Computed values

HfMo2N6W3 (space group P-3m1) by PBEsol → volume per atom 10.1 A^3/atom
Cu4SnSiO8 (space group P2/m) by PBE → volume per atom 10.7 A^3/atom
Ni2SnTi (space group Fm-3m) by PBEsol → volume per atom 13.8 A^3/atom [experimental value: volume = 14.11 Å³/atom (diffraction)]
YGaAlN3 (space group P3m1) by PBE → volume per atom 13.5 A^3/atom
Ti4NiCu3Al4 (space group Pm), -0.75% biaxial strain in the (001) plane by PBE → volume per atom 14.5 A^3/atom
SmLaSb2Te2 (space group P4mm), -1.5% biaxial strain in the (100) plane by PBEsol → volume per atom 28.7 A^3/atom
NiPd2In (space group F-43m), at 4 GPa by PET-OMAD-S (machine-learned potential) → volume per atom 14.4 A^3/atom
C2NbV (space group R-3m) by PBE → volume per atom 10.2 A^3/atom